Computed values

hybrid DFT (HSE06) run on Hf2TaCN [R3m, #160] finished: calculated band gap = 0.00 eV
HSE12+SOC run on Bi4O7 [P-1, #2], under biaxial strain of -1% in the (001) plane finished: calculated band gap = 2.45 eV [observed: unstrained Bi4O7 (P-1): band gap = 1.82 eV (powder, UV-vis diffuse reflectance)]
WC run on HgZn3SSe3 [P3m1, #156] (remark: doubtful: the gap is so narrow that the bands may be crossed or inverted) finished: calculated band gap = 0.12 eV
MS0 run on MgGeO3 [R32] finished: calculated band gap = 3.67 eV [observed: MgGeO3 (Pbca): optical gap = 5.68 eV (polycrystal, 295 K, diffuse reflectance)]